formula & space group & case & method & result & experiment \\
\hline
+1.8%-strained Ga3InAs4 & - & - & HSE with spin-orbit coupling, exact exchange interpolated by composition & min(EX, EL) − EΓ 0.597 eV & - \\
tetragonal Ag2CdSiS4 & No. 121 & - & hybrid DFT (HSE06) & calculated min. direct gap 2.25 eV & Ag2CdSiS4 (Pmn21): band gap 2.56 eV (powder, diffuse reflectance) \\
orthorhombic NbO2F & No. 38 & - & hybrid DFT (HSE06) & calculated bandgap energy 3.25 eV & NbO2F (alloy, Pm-3m): band gap 3.2 eV \\
orthorhombic RhCu4Zn & No. 65 & (131)-oriented surface & RPBE & RPBE energy of CH4 fragments coadsorbed on neighboring sites 0.58 eV & - \\
PdTl2 & Fm-3m & (111) surface & r2SCAN+rVV10 & surface energy γ 0.71 J/m^2 & - \\
tetragonal ZrNi2GeSi & No. 129 & - & a learned potential, on a structure that the potential relaxed and DFT didn't & V_MLIP (MLIP-relaxed geometry, not DFT-relaxed) 14.00 Å3/atom; MLFF formation energy E_form of the MLFF-optimised structure without DFT re-optimisation -0.712 eV/atom; ML-potential decomposition energy (negative if stable, structure relaxed by the potential and not by DFT) 30 meV atom⁻¹ & - \\
cubic NH4K3I4 & No. 217 & - & DD-RSH-CAM with spin-orbit coupling & calculated bandgap energy 5.76 eV & - \\
solid solution of 20% Ge in Si grown at 650 °C and containing 10^19.4 Ga dopant atoms per cm³ & - & - & HSE (25% exact exchange in Si, 33% in Ge) defect energies with mass action & log₁₀(p/cm⁻³) 19.40; supersaturation in energy terms 0.0716 eV & - \\